{"formula": "Na₂GeTaO₅F", "sg": "Pc", "xc": "r2SCAN", "volume [Å³ per atom]": 11.2}
{"formula": "TlInF4", "sg": "P4/mmm", "xc": "r2SCAN", "volume [Å³ per atom]": 19.0}
{"formula": "LaGe", "sg": "Cmcm", "observed": "volume 26.46 Å³/atom (diffraction)", "xc": "r2SCAN", "volume [Å³ per atom]": 26.9}
{"formula": "ZrMgF₆", "sg": "P4₂/m", "xc": "r²SCAN+rVV10", "volume [Å³ per atom]": 10.9}
{"formula": "InPd₂Ce", "sg": "P6₃/mmc", "observed": "volume 21.32 Å³/atom (diffraction)", "xc": "PBE", "volume [Å³ per atom]": 21.5}
{"formula": "Co₄LuB", "sg": "Cmmm", "case": "spin-restricted", "xc": "r2SCAN", "volume [Å³ per atom]": 11.5}
{"formula": "PuNi3-type Fe₃Gd", "observed": "volume 15.70 Å³/atom (diffraction)", "xc": "r2SCAN", "volume [Å³ per atom]": 16.0}
{"formula": "SnTi₄B₄S", "sg": "P6̄m2", "xc": "PBE", "volume [Å³ per atom]": 11.9}